W2V2TaSi10 (No. 139), Ge substituting for Si (Ge_Si) (next to 5 Si, 4 V and 1 W), 5% Ge doping / OFR2 / DOS within ~0.4 eV of E_F: 0.286 states/eV per atom
CoS2Cl2 (No. 12), (001) surface plane, film 7.0 angstroms in thickness / TM (remark: doubtful: a missing or small moment may come from starting with too little spin, or none) / vacuum work function: 5.9 eV
ordered Ga0.6Al0.4P0.2As0.8 (No. 8), (010) surface plane, film 4.0 angstroms in thickness / HSE06 / surface energy σ: 0.6 J m⁻²
TiIr, (010) film, about 8 Å thick ({110} on the underlying tetragonal axes), with Ni for the outermost Ir / HSE06 / vacuum work function: 4.0 eV
ordered Cd0.5Zn0.5O (No. 33), (100) surface plane, film 5.9 angstroms in thickness / optPBE-vdW / electron affinity χ: 4.9 eV
Al4PtRh3 (No. 123) / optB88-vdW / DOS within ~0.2 eV of E_F: 0.310 states/eV per atom
orthorhombic lanthanum indate, Ga substituting for In (Ga_In), 12.5% Ga doping / r2SCAN+SOC / calculated largest gap near E_F: 3.562 eV / calculated HOMO-LUMO energy gap ΔE_HL: 3.562 eV
dihafnium silicide (Hf2Si) (No. 189) / rev-vdW-DF2 / average volume per atom: 19 Å3/atom
magnesium cyanamide (MgCN2) (No. 62), S substituting for N (S_N) (site 2 of 2), site fraction 1/16 / r2SCAN+rVV10 / substitution energy: 3.3 eV
La2GeI2 (No. 164), atomically thin sheet, 3L / PBEsol+D3 / ionisation energy: 4.8 eV
CoIrTa4 (No. 124), (101) surface plane, film 9.8 angstroms in thickness / HSE06 / calculated E_gap: 0.0 eV
Al2Ti6O (No. 225), neutral vacant Ti site (Vac_Ti), pure-element reservoirs, 36-atom supercell / r2SCAN / ΔE_f: 2.5 eV
SbTeSe (No. 12), Pb substituting for Sb (Pb_Sb), site fraction 1/12 / MACE-MPA-0 (machine-learned potential) / substitution energy: -0.2 eV
TaMoTe4, Bi substituting for Te (site 2 of 4) in a sheet, 1 in 24 / r2SCAN / DOS within ~0.4 eV of E_F: 0.368 states/eV per atom
AgAlS2 (P3m1), Fe substituting for Ag, 1 in 9 / PBEsol (remark: doubtful) / calculated largest gap near E_F: 1.009 eV [experiment: undoped AgAlS2 (I-42d): band gap = 3.13 eV (single crystal, room-temperature gap)]
BaMnP (P4/nmm) / HSE03 / calculated E_gap: 0.0 eV
Co4Fe5Si3 (No. 44) / PBEsol+DMFT / maximum long-time d-shell magnetic moment in the paramagnetic phase: 2.462 μB / maximum instantaneous local moment of a d shell: 2.689 μB
K3Mn2O8 (R-3m), neutral O vacancy (2-fold site), 26-atom cell / PBEsol+DMFT / maximum long-time d-shell magnetic moment in the paramagnetic phase: 2.756 μB / maximum instantaneous local moment of a d shell: 3.027 μB
Rh8Al7Sb (Fd-3m), far pair / HSEsol (remark: doubtful: it includes the strain energy of another functional's geometry) / binding energy E_b of the defect pair (negative for attraction): -0.122 eV
NbTi4HfN6 (No. 99), neutral Ti-on-Nb antisite (Ti_Nb), 48 atoms per supercell / PBEsol / DOS within ~0.4 eV of E_F: 0.415 states/eV per atom
tetragonal GeP (I4mm), (110) surface, 5.0 Å film / r2SCAN / vacuum work function: 5.1 eV
Ir3Mg2Sb, thin (10-10)-oriented layer, around 8 Å in thickness, indices relative to the ordered structure's axes, outermost Mg exchanged for Cd / r2SCAN / DOS within ~0.2 eV of E_F: 0.585 states/eV per atom
AuBaSbSe3 (No. 11), (010) surface plane, film 8.1 angstroms in thickness / HISS+SOC / calculated E_gap: 1.9 eV
ordered Zr0.5Ti0.5Se2 (No. 10), Sc substituting for Zr (Sc_Zr), site fraction 1/4 / HSE06+D3(BJ) / DOS within ~0.4 eV of E_F: 0.149 states/eV per atom